C24H16N2 (P-1): theory against experiment

### Volume
| source | value | notes |
|---|---|---|
| r²SCAN+rVV10 | 9.66 Å³/atom | calculated |
| measured | 10.53 Å³/atom | 293 K, diffraction |